First-principles data

cubic perovskite sodium metaantimonate by MACE-MPA-0 (machine-learned potential) => polycrystalline shear modulus in the Voigt-Reuss-Hill approximation 99.62 GPa, isotropic Young's modulus in the Voigt–Reuss–Hill (VRH) scheme 244.3 GPa, C11 330.3 GPa, C12 57.92 GPa, C44 80.65 GPa, Hill-averaged Poisson ratio 0.226
Ba2TiSnO6 [P4/mmm], +4.5% uniaxial strain along [110], other dimensions held by LAK => calculated E_g (direct) 2.317 eV
CdAl [R-3m] by PET-MAD-S 1.6 (machine-learned potential) (remark: doubtful: it relaxed to a cell whose proportions differ from the given one's by over 8%) => wavenumber of the lowest-lying optical phonon at the Brillouin zone centre (negative if imaginary) 88.76 1/cm
MnNiAl [P63/mmc], under uniaxial strain of +2% in the [1-100] direction by DFT (PBE) => lattice parameter a 4.189 Å, c 5.119 Å, density ρ 6.086 g/cm^3, average nearest-neighbor distance 2.449 Å, shortest Ni nearest-neighbour distance 2.394 Å, longest Ni–neighbour distance in the first coordination sphere 2.771 Å
FeCo2Ni3 [P2/m], +0.5% biaxial strain in the (001) plane by DFT-LDA => near-Fermi-level density of states (DOS, window half-width ≈ 0.2 eV) 1.101 states/eV per atom, spin polarization near the Fermi level -60.84 %, largest atomic spin magnetic moment 2.405 Bohr magnetons, strain energy 0.805 meV atom⁻¹, mean biaxial stress (tension positive) 2.629 GPa
Cu3Au-type HfIr3 by PET-OMat-S (machine-learned potential) (remark: without LO-TO splitting) => highest phonon wavenumber at q = 0 (without LO–TO splitting) 170 1/cm
Pt6GeSi2 [P-62m], (0001) biaxial strain, ε = -2% by AM05 => near-Fermi-level density of states (DOS, window half-width ≈ 0.2 eV) 0.237 states/eV per atom
PbSiGe2 [P3m1], external pressure of 3 GPa by DFT (PBE) => lattice parameter a 4.125 Å, c 6.960 Å, density ρ 6.161 g/cm^3, average nearest-neighbor distance 2.480 Å, shortest Ge nearest-neighbour distance 2.399 Å, longest Ge–neighbour distance in the first coordination sphere 2.719 Å
AlBN2 [P3m1] by PET-OMAD-S (machine-learned potential) => cell volume per atom 8.2 Å3/atom
Co2NiAg [P3m1], under uniaxial strain of +0.5% in the [0001] direction by DFT (PBEsol) => net magnetic moment μ 0.96 μB/atom
CdMn2SnO6 [R3], on the lattice of CoMn2SnO6 by DFT (PBE) => near-Fermi-level density of states (DOS, window half-width ≈ 0.2 eV) 0.355 states/eV per atom, spin polarization near the Fermi level 98.10 %, largest atomic spin magnetic moment 3.830 Bohr magnetons
Nb5Se4 [I4/m] by r2SCAN+rVV10 => calculated bandgap energy 0.00 eV; vs measured: band gap 0 eV (a metal, no gap)
CoAl2 [P-3m1], at 4 GPa by DFT (PBEsol) => near-Fermi-level density of states (DOS, window half-width ≈ 0.2 eV) 0.594 states/eV per atom, mean carrier speed at the Fermi energy 4.667 10⁵ m/s, spin polarization near the Fermi level -1.35 %, largest atomic spin magnetic moment 0.447 Bohr magnetons
LiAsF6 (lithium hexafluoroarsenate(V)) [R-3] by DFT (PBEsol) (remark: without LO-TO splitting) => highest phonon wavenumber at q = 0 (without LO–TO splitting) 665 1/cm; vs measured: highest zone-centre phonon 712 cm⁻¹ (powder, infrared absorption)
In2PSb [P3m1], -3.6% biaxial strain in the (10-10) plane by r2SCAN meta-GGA => near-Fermi-level density of states (DOS, window half-width ≈ 0.2 eV) 0.033 states/eV per atom
Na2CaSnO4 [C2/m] by PET-OMAD-S (machine-learned potential) => cell volume per atom 12.8 Å3/atom